| crystal | space group | functional | cell volume per atom [Å^3/atom] | experiment |
|---|---|---|---|---|
| cobalt gallate (CoGa2O4) | P4122, No. 91 | r2SCAN+U | 10 | - |
| C11H17ClPd | P-1, No. 2 | r2SCAN+rVV10 | 8 | - |
| SrLa2Pd4As4 | Pmmm, No. 47 | DFT (r2SCAN) | 21 | - |
| Ca2Pd4AgAs3 | P-4m2, No. 115 | DFT (r2SCAN) | 19 | - |
| FrLu3F10 | P3m1 | DFT (r2SCAN) | 17 | - |
| AgNb2Se4 | P3m1, No. 156 | r2SCAN+rVV10 | 21 | - |
| Pt3P2 | C2/c, No. 15 | DFT (r2SCAN) | 16 | - |
| BaFeSi3 | I4mm, No. 107 | DFT (r2SCAN) | 19 | - |
| lanthanum pyrosilicate (La2Si2O7) | C2/m, No. 12 | DFT (r2SCAN) | 15 | La2Si2O7 (P-1): volume 13.17 Å³/atom (diffraction) |
| CuCoV4O12 | P1, No. 1 | r2SCAN+U | 13 | - |
| Ra3TcO6 | C2/m, No. 12 | DFT (r2SCAN) | 18 | - |
| VRh2Ir8 | C2/m | DFT (r2SCAN) | 14 | - |
| C18H12N2O4 | C2/c, No. 15 | r2SCAN+rVV10 | 10 | - |
| MgTiRhPt | F-43m, No. 216 | DFT (r2SCAN) | 15 | - |
| BaZnAsO | P-3m1, No. 164 | DFT (r2SCAN) | 22 | - |
| Sr3Rh3P2 | Pnma, No. 62 | DFT (r2SCAN) | 21 | - |